| crystal | space group | system | observed | method | result |
|---|---|---|---|---|---|
| CTa2Zr | #65 | -1% isotropic strain within the (001) plane | - | optPBE-vdW | DOS within ~0.2 eV of EF 0.523 states/eV per atom; mean magnitude of the group velocity on the Fermi surface 3.753 10⁵ m/s; elastic strain energy 4.493 meV per atom; average in-plane stress (σxx + σyy)/2 (tensile > 0) -4.311 GPa |
| GeNbSiV | #25 | cell parameters taken from TiNbSiGe | - | r²SCAN | DOS within ~0.2 eV of EF 0.650 states/eV per atom; mean magnitude of the group velocity on the Fermi surface 4.701 10⁵ m/s; free-carrier plasma energy averaged over all directions 5.285 eV; product of resistivity and electron mean free path, averaged over directions 9.502 10⁻¹⁶ Ω m² |
| MgLaNi2As2 | P-3m1 | - | - | HISS | DOS within ~0.2 eV of EF 0.313 states/eV per atom |
| Ni2Si2Ta | #139 | - | - | HSE | DOS within ~0.2 eV of EF 0.262 states/eV per atom |
| CdSnTe2 | #166 | - | - | WC | DOS within ~0.2 eV of EF 0.287 states/eV per atom; mean magnitude of the group velocity on the Fermi surface 6.174 10⁵ m/s |
| IrTa2W | #225 | - | - | r²SCAN+SOC | DOS within ~0.2 eV of EF 0.618 states/eV per atom |
| B1 cadmium monoxide | - | -1.2% isotropic strain within the (001) plane | - | MS-B86bl | DOS within ~0.2 eV of EF 0.166 states/eV per atom; mean magnitude of the group velocity on the Fermi surface 2.183 10⁵ m/s; elastic strain energy 2.565 meV per atom; average in-plane stress (σxx + σyy)/2 (tensile > 0) -2.462 GPa |
| ScCo2Sn | Fm-3m | - | ordered moment = 0.55 μB (for Co, magnetization at 5 K) | MS1 | DOS within ~0.2 eV of EF 0.746 states/eV per atom; mean magnitude of the group velocity on the Fermi surface 3.071 10⁵ m/s; degree of spin polarisation around EF -35.51 %; maximum local spin moment 1.043 μ_B |
| CoCuPt | #44 | - | - | WC | DOS within ~0.2 eV of EF 1.030 states/eV per atom; mean magnitude of the group velocity on the Fermi surface 2.910 10⁵ m/s; degree of spin polarisation around EF -67.98 %; maximum local spin moment 1.806 μ_B |
| CLaTi | #59 | - | - | GGA-PBEsol | DOS within ~0.2 eV of EF 1.035 states/eV per atom; VRH shear modulus G 32.12 GPa; E_VRH 80.21 GPa; product of resistivity and electron mean free path, averaged over directions 13.81 10⁻¹⁶ Ω m²; polycrystalline Poisson's ratio ν (Hill average) 0.249; longitudinal sound velocity vl (polycrystalline) 4.176 km s⁻¹ |
| CsCl-type cobalt monosilicide | #221 | uniaxial strain ∥ [001]: -0.5% | - | HSE12s | DOS within ~0.2 eV of EF 0.116 states/eV per atom; degree of spin polarisation around EF 37.15 %; maximum local spin moment 1.193 μ_B; elastic strain energy 0.104 meV per atom; tension-positive uniaxial stress -0.852 GPa |
| ordered Al0.5In0.5Pt | #63 | - | - | r²SCAN+D3(BJ)+SOC | DOS within ~0.2 eV of EF 0.236 states/eV per atom |